1. SnMoS4 (Imma), at 0.5 GPa: WC near-Fermi-level density of states (DOS, window half-width ≈ 0.4 eV) 0.485 states/eV per atom
2. hexagonal Mg2Ni, +1.5% biaxial strain in the (10-10) plane: DFT-PBEsol near-Fermi-level density of states (DOS, window half-width ≈ 0.4 eV) 0.513 states/eV per atom, strain energy E_s 3.279 meV per atom, mean in-plane stress (negative in compression) 2.024 GPa
3. W2Mo2SeTe7 (Pm), -2% biaxial strain in the (001) plane: PBE+D3(BJ) near-Fermi-level density of states (DOS, window half-width ≈ 0.4 eV) 0.314 states/eV per atom, strain energy E_s 8.021 meV per atom, mean in-plane stress (negative in compression) -2.875 GPa
4. ZrCo6Ge6 (P6/mmm): DFT-PBEsol near-Fermi-level density of states (DOS, window half-width ≈ 0.4 eV) 0.733 states/eV per atom
5. Mo3W5N8 (Cm): revPBE near-Fermi-level density of states (DOS, window half-width ≈ 0.4 eV) 0.396 states/eV per atom
6. HfTaN (Pmn2_1), Pmn21 order with 42% unlike pairs: LAK near-Fermi-level density of states (DOS, window half-width ≈ 0.4 eV) 0.304 states/eV per atom
7. HfZrTi2Se8 (Pmm2), +2% biaxial strain in the (001) plane, other dimensions held: GFN1-xTB (tight binding) (remark: doubtful: the average over energy may be far from the value at the Fermi level itself, and can even change the other way) near-Fermi-level density of states (DOS, window half-width ≈ 0.4 eV) 0.965 states/eV per atom
8. Mg10ZnPb (P-62m), -0.75% biaxial strain in the (0001) plane: DFT-PBEsol near-Fermi-level density of states (DOS, window half-width ≈ 0.4 eV) 0.393 states/eV per atom, strain energy E_s 0.376 meV per atom, mean in-plane stress (negative in compression) -0.529 GPa
9. VW2N3 (R32), +2.4% biaxial strain in the (0001) plane: DFT (LDA) near-Fermi-level density of states (DOS, window half-width ≈ 0.4 eV) 0.514 states/eV per atom, strain energy E_s 25.28 meV per atom, mean in-plane stress (negative in compression) 17.28 GPa
10. HfZr2Ni3 (Amm2), +3.6% uniaxial strain along [100], other dimensions held: DFT-PBE near-Fermi-level density of states (DOS, window half-width ≈ 0.4 eV) 0.822 states/eV per atom, strain energy E_s 12.38 meV per atom, σ_uniaxial (tensile > 0) 6.522 GPa
11. PbSi7C4Ge4 (P3m1): revTPSS near-Fermi-level density of states (DOS, window half-width ≈ 0.4 eV) 0.156 states/eV per atom
12. CoNi (R-3m): r2SCAN+rVV10 near-Fermi-level density of states (DOS, window half-width ≈ 0.4 eV) 0.974 states/eV per atom, spin polarisation in the vicinity of the Fermi level -75.59 %, highest spin moment of any atom 1.884 μ_B [expt.: CoNi (alloy, Fm-3m): ordered moment = 1.8 μB (for Co, neutron diffuse scattering)]